{"compound": "monoclinic intermetallic LaRhCd3", "space_group": "P2_1/m", "method": "isotropic Eliashberg theory in r2SCAN", "superconducting Tc within the isotropic approximation to Eliashberg theory [K]": 0.2}
{"compound": "monoclinic intermetallic Y2AgAl3", "space_group": "Cm", "method": "r2SCAN, from the Fermi surface", "direction-averaged plasma frequency [eV]": 3.31}
{"compound": "rhombohedral CdGa10O16 (cadmium gallium oxide)", "space_group": "R3m", "method": "r2SCAN", "net magnetization [Bohr magnetons per atom]": 0.00}
{"compound": "monoclinic Pd5B2 (palladium boride)", "space_group": "C2/c", "method": "r2SCAN with the coupling to phonons", "electronic specific heat coefficient γ calculated with r2SCAN [mJ/(mol K²)]": 6.43}
{"compound": "monoclinic Sn5Se7 (tin selenide)", "space_group": "C2/m", "method": "r2SCAN", "density [g/cm^3]": 5.74, "decomposition energy (negative if stable) [meV atom⁻¹]": 29, "cohesive energy [eV/atom]": 3.23, "Fermi-level density of states [per eV per atom]": 0.17}
{"compound": "A15 Mo3Ir", "method": "r2SCAN", "density [g/cm^3]": 13.00, "decomposition energy (negative if stable) [meV atom⁻¹]": 72, "cohesive energy [eV/atom]": 6.08, "Fermi-level density of states [per eV per atom]": 1.09}
{"compound": "tetragonal Sc5Te4 (scandium telluride)", "space_group": "I4/m", "method": "r2SCAN+rVV10", "density [g/cm^3]": 5.06, "decomposition energy (negative if stable) [meV atom⁻¹]": 66, "cohesive energy [eV/atom]": 4.59, "Fermi-level density of states [per eV per atom]": 0.69}
{"compound": "AlAs (aluminum arsenide)", "method": "G0W0 from r2SCAN, with spin-orbit coupling where it matters, at 300 K", "G0W0 hole density-of-states effective mass [m_e]": 0.99}
{"compound": "tetragonal intermetallic Ti5Zn2Al", "space_group": "I4/mmm", "method": "r2SCAN", "K0 [GPa]": 114}
{"compound": "tetragonal AgAlSnSe4 (silver aluminum tin selenide)", "space_group": "I-4", "system": "temperature: 300", "method": "Boltzmann equation in PET-MAD, on a structure that the potential relaxed and DFT didn't", "average phonon thermal conductivity at 300 K from Boltzmann transport with an ML potential [W/m·K]": 2.43, "MLIP-BTE lattice thermal conductivity κL in the best-conducting direction at 300 K [W/m·K]": 2.64, "lowest principal lattice thermal conductivity (LTC) at 300 K from a phonon BTE calculation with a machine learning potential (MLP) [W/m·K]": 2.33, "lattice thermal conductivity anisotropy ratio κ_max/κ_min at 300 K (BTE, machine-learned potential)": 1.14, "κL,avg (300 K, isotopically pure, BTE, MLIP) [W/m·K]": 2.45, "average phonon linewidth as a percentage of frequency at 300 K from a BTE calculation with a machine learning potential (MLP) [%]": 2.05}
{"compound": "tetragonal CuIn2AsTe2", "space_group": "I-4m2", "system": "temperature: 300, mass of: Cu, mass: 107.9", "method": "Boltzmann equation in r2SCAN+rVV10, with Cu's mass set to 107.9", "r2SCAN Boltzmann-transport lattice thermal conductivity κ_lat at 300 K, averaged over x, y and z, with the mass of one element artificially changed [W/m·K]": 7.27, "largest eigenvalue of κ_lat (r2SCAN, phonon BTE, T = 300 K, one element's mass altered) [W/m·K]": 7.96, "r2SCAN BTE phonon thermal conductivity κph in the direction of poorest heat conduction at 300 K, with one element assigned a different mass [W/m·K]": 5.89, "ratio of maximum to minimum directional lattice thermal conductivity at 300 K from the Boltzmann transport equation with r2SCAN and an altered atomic mass for one element": 1.35, "direction-averaged κL at 300 K without isotope scattering (r2SCAN phonon BTE, modified atomic mass for one element) [W/m·K]": 7.31, "average frequency-normalised phonon broadening at 300 K from Boltzmann transport in r2SCAN with a modified mass for one element [%]": 1.80}
{"compound": "triclinic Sr6Nb2O11 (strontium niobium oxide)", "space_group": "P1", "system": "(1-21) surface", "method": "r2SCAN+rVV10", "surface energy γ [J m⁻²]": 1.16}
{"compound": "double perovskite Ba2MnMoO6", "space_group": "Fm-3m", "method": "r2SCAN+U", "phonon mean free path at 50% cumulative lattice thermal conductivity at 300 K (BTE, r2SCAN+U) [nm]": 9.1, "four-phonon scattering fraction for heat-carrying modes at 300 K from the Boltzmann transport equation with r2SCAN+U [%]": 13.8, "normalised phonon thermal conductivity κph/κph,bulk at grain size d = 50 nm and T = 300 K (r2SCAN+U) [%]": 73}
{"compound": "Bi2WO6", "space_group": "Aea2", "observed": "Bi2WO6 (Pca21): volume = 13.55 Å³/atom (diffraction)", "method": "HSE06", "cell volume per atom [A^3/atom]": 14.1}
{"compound": "monoclinic Mn4FeGe (manganese iron germanide)", "space_group": "C2/m", "system": "wavelength: 633, thickness: 10", "method": "r2SCAN, for the best-conducting or the mean polarisation", "remark": "above a zero of ε1 at 0.50 eV that is too damped to count", "lowest plasmon energy for the most conductive or the average polarisation [eV]": 15.73}
{"compound": "tetragonal ScSnO (scandium tin oxide)", "space_group": "P4/nmm", "method": "r2SCAN", "K0 [GPa]": 88}
{"compound": "orthorhombic intermetallic ReNi2", "space_group": "Immm", "method": "r2SCAN", "ΔEf [eV/atom]": 0.01}
{"compound": "monoclinic Mg2CdSe3 (magnesium cadmium selenide)", "space_group": "Cc", "method": "r2SCAN", "a-axis lattice thermal conductivity at 300 K (r2SCAN, phonon BTE) [W/m·K]": 6.26, "κ_lat,b (300 K, BTE, r2SCAN) [W/m·K]": 5.53, "c-axis κ_lat at 300 K from first-principles Boltzmann transport (r²SCAN) [W/m·K]": 6.07, "MFP below which phonons contribute 50% of κ_lat at 300 K (r²SCAN, BTE) [nm]": 135.2, "Tr(κL)/3 of the isotopically pure material at 300 K (BTE, r2SCAN functional) [W/m·K]": 6.02, "four-phonon contribution to the total scattering rate of heat-carrying phonons at 300 K (BTE, r2SCAN) [%]": 14.4}
{"compound": "monoclinic Mo2SbS2", "space_group": "P2_1/m", "method": "r2SCAN", "degree of current spin polarization (negative when minority-spin dominated) [%]": 0.00, "minimum plasma frequency over all directions [eV]": 1.28, "free-carrier plasma frequency along the direction where it is highest [eV]": 4.02, "resistivity × mean free path (ρλ) [10⁻¹⁶ Ω m²]": 28.1, "(ρλ)_min (best transport axis) [10⁻¹⁶ Ω m²]": 13.5, "ρλ along the worst axis [10⁻¹⁶ Ω m²]": 88.9}
{"compound": "tetragonal intermetallic HfPd2", "space_group": "I4/mmm", "method": "r2SCAN", "net magnetization [Bohr magnetons per atom]": 0.00}
{"compound": "rhombohedral ZnGe(SO4)3", "space_group": "R3c", "method": "r2SCAN", "ΔEf [eV/atom]": -1.45}
{"compound": "rhombohedral ZnSnF6 (zinc tin fluoride)", "space_group": "R-3", "method": "r2SCAN+U", "ΔEf [eV/atom]": -2.71}
{"compound": "chalcopyrite AgAlSe2", "method": "PBEsol, with the gap widened to HSE06's", "electronic part of the relative permittivity after widening the bandgap to that of HSE06": 5.9, "ε_static (Eg widened to the HSE06 value)": 8.4}
{"compound": "ZrTe", "space_group": "P-6m2", "method": "r2SCAN+rVV10", "hyperbolic bandwidth [eV]": 0.00, "C*ab": 2, "CIE 1976 lightness (L*)": 71.5, "a*": -1, "b*": 2, "fraction of incident solar radiation absorbed by a flat surface [%]": 53}
{"compound": "orthorhombic Zr3GaN (zirconium gallium nitride)", "space_group": "Cmcm", "method": "phonons alone in r2SCAN, at 300 K", "electron λ_mfp (300 K, r2SCAN) [nm]": 4.7}
{"compound": "tetragonal VMoO5 (vanadium molybdenum oxide)", "space_group": "P4/n", "method": "r2SCAN+U+rVV10", "remark": "without scattering by spins", "κL along a at 300 K (BTE, r2SCAN+U) [W/m·K]": 7.17, "r2SCAN+U phonon thermal conductivity in the b direction at 300 K from the Boltzmann transport equation [W/m·K]": 7.17, "phonon thermal conductivity in the c direction at 300 K from the BTE with r2SCAN+U force constants [W/m·K]": 2.93, "r2SCAN+U BTE mean phonon thermal conductivity at 300 K neglecting phonon-isotope scattering [W/m·K]": 5.81, "largest principal value of the r2SCAN+U+vdW lattice thermal conductivity tensor at 300 K [W/m·K]": 7.17}
{"compound": "monoclinic K3Sr2SbO6", "space_group": "C2/m", "method": "r2SCAN", "net magnetization [Bohr magnetons per atom]": 0.00}
{"compound": "La3In5O12", "space_group": "Ia-3d", "method": "r2SCAN", "ΔEf [eV/atom]": -2.52}
{"compound": "orthorhombic intermetallic V4W3Al", "space_group": "Pmmm", "method": "r2SCAN, from the optical spectrum", "Drude plasma frequency [eV]": 3.65}
{"compound": "cubic In8Sb7As", "space_group": "F-43m", "system": "temperature: 300, grain: 20", "method": "Boltzmann equation in PET-MAD, on a structure that the potential relaxed and DFT didn't", "average phonon thermal conductivity at 300 K from Boltzmann transport with an ML potential [W/m·K]": 12.22, "MLIP-BTE lattice thermal conductivity κL in the best-conducting direction at 300 K [W/m·K]": 12.22, "lowest principal lattice thermal conductivity (LTC) at 300 K from a phonon BTE calculation with a machine learning potential (MLP) [W/m·K]": 12.22, "lattice thermal conductivity anisotropy ratio κ_max/κ_min at 300 K (BTE, machine-learned potential)": 1.00, "κL,avg (300 K, isotopically pure, BTE, MLIP) [W/m·K]": 12.27, "average phonon linewidth as a percentage of frequency at 300 K from a BTE calculation with a machine learning potential (MLP) [%]": 1.00}
{"compound": "hexagonal BaRh6B4 (barium rhodium boride)", "space_group": "P6/mmm", "method": "r2SCAN, for the best-conducting or the mean polarisation", "remark": "above a zero of ε1 at 1.33 eV that is too damped to count", "lowest plasmon energy for the most conductive or the average polarisation [eV]": 15.03}
{"compound": "stannite Cu2CdSiTe4", "space_group": "I-42m", "system": "gap: own, wavelength: 589, thickness: 500", "method": "r2SCAN", "calculated absorption onset relative to the band gap [eV]": 0.06, "calculated Kane energy EP of the lowest direct interband transition [eV]": 6.26, "index of refraction at 589 nm": 3.76, "589 nm birefringence": 0.187}